Computed values

Calculations on LaIn₂N₃ in P-3m1 with PET-OMat-S (machine-learned potential) yield a shear modulus (Hill average) of 55.35 GPa, a Young's modulus (Hill average) of 146.7 GPa, an elastic constant C11 of 231.4 GPa, an elastic constant C12 of 101.5 GPa, an elastic constant C13 of 87.79 GPa and an elastic constant C33 of 241.1 GPa.
Calculations on CuMnSb in I-4m2 (-1% uniaxial strain along [110]) with PBE yield a volume of 18.8 Å³ per atom.
Calculations on MgMnTe2 in P-4m2 (+2.4% uniaxial strain along [001], other dimensions held) with r²SCANh yield a largest spin moment on one atom of 4.474 μB.
With PBE+D3(BJ), we obtain for trigonal Te in P3₁21 an elastic constant C44 of 47.10 GPa, a Poisson's ratio (Hill average) of 0.231, a longitudinal speed of sound in a polycrystal of 3.209 km/s, a transverse speed of sound in a polycrystal of 1.897 km/s and an elastic Debye temperature of 196.9 K. In the lab, it shows a C44 of 31.2 GPa (trigonal, single crystal, constant electric field), a Poisson's ratio of 0.33 (hexagonal), a longitudinal speed of sound of 2610 m/s, a transverse speed of sound of 1.41 km/s (polycrystal, 98% dense, ultrasonic pulse-echo) and a Debye temperature of 153 K (low temperature limit).
With MACE-MPA-0 (machine-learned potential), we obtain for AgCuIn₂ in Pmm2 (at 4 GPa) a volume of 18.9 Å³ per atom.
With PBE, we obtain for ordered CuGa₀.₅Al₀.₅O₂ in P-3m1 an electron effective mass of 0.48 electron masses.
Calculations on AgGaO₂ in Cmmm with vdW-DF-cx yield a formation energy of -1.14 eV per atom.
With r²SCAN, we obtain for InRuF₄ in P-43m a density of states within about 0.2 eV of the Fermi level of 0.971 states/eV per atom, a spin polarisation near the Fermi level of -85.71 % and a largest spin moment on one atom of 3.288 μB.